Calculated properties

DFT-PBEsol gives Na2IrF6 in P-31m a net magnetic moment μ of 0.11 Bohr magnetons per atom. DFT-PBEsol predicts that CaCu4P2 in #65 has a N(E) within ~0.2 eV of E_F of 0.274 states/eV per atom. DFT (LDA) predicts that Cu3Mg3P4 in #215 (remark: doubtful: it includes the strain energy of another functional's geometry) has a formation energy from the elements of -0.14 eV atom⁻¹. DFT (r2SCAN) predicts that SrCu2GeSe4 in I-42m has a hole conductivity effective mass (directional harmonic mean) of 0.633 mₑ. DFT (r2SCAN) gives CMo2Zn in #166 an elastic constant C13 of 145.6 GPa, an elastic constant C33 of 261.1 GPa, an elastic constant C44 of 60.50 GPa, a Poisson's ratio (Voigt–Reuss–Hill average) of 0.312, a polycrystalline longitudinal sound velocity of 5.869 km/s and a polycrystalline shear wave velocity of 3.067 km/s. MS-B86bl predicts that CdZrF6 in R-3 has a formation energy from the elements of -3.04 eV atom⁻¹. PET-OMat-S (machine-learned potential) predicts that AlB2-type titanium diboride in #191 has a volume per atom of 8.6 Å^3/atom. In experiments on it, the volume is 8.59 Å³/atom (diffraction). GW (G0W0@HSE06) gives scheelite strontium tungsten oxide ([001], [100] shear strain component = +1.5%) a computed bandgap energy of 7.13 eV. DFT-PBEsol predicts that MgMo5S8 in #216 has an arithmetic mean of the Voigt and Reuss shear moduli of 33.36 GPa, a VRH-averaged elastic modulus E of 92.50 GPa, an elastic constant C11 of 183.6 GPa, an elastic constant C12 of 111.6 GPa, an elastic constant C44 of 31.70 GPa and a Poisson's ratio (Voigt–Reuss–Hill average) of 0.386. DFT (r2SCAN) gives CMgZr3 in #221 a formation energy from the elements of -0.44 eV atom⁻¹. DFT-PBEsol gives CdInNaS4Zn in #1 (ordered, space group P1, 80% unlike pairs) (remark: doubtful: it relaxed to a cell whose proportions differ from the given one's by over 8%) a formation energy from the elements of -0.73 eV atom⁻¹. hybrid DFT (HSE06) gives C4HfMoTi2 in #12 (under biaxial strain of +1.5% in the (001) plane) a computed bandgap energy of 0.00 eV. DFT (LDA) predicts that Ga3B3N4P2 in P3m1 has a N(E) within ~0.4 eV of E_F of 0.098 states/eV per atom. DFT-PBEsol gives AsFe3 in #221 (remark: without LO-TO splitting) a highest-frequency Γ mode without LO–TO splitting of 257 1/cm. Stillinger-Weber (force field) gives ordered Hg0.2Zn0.8S0.4Te0.6 in #8 a volume per atom of 25.8 Å^3/atom. hybrid DFT (HSE06) gives NbPdTaTe6 in #8 a computed bandgap energy of 0.00 eV.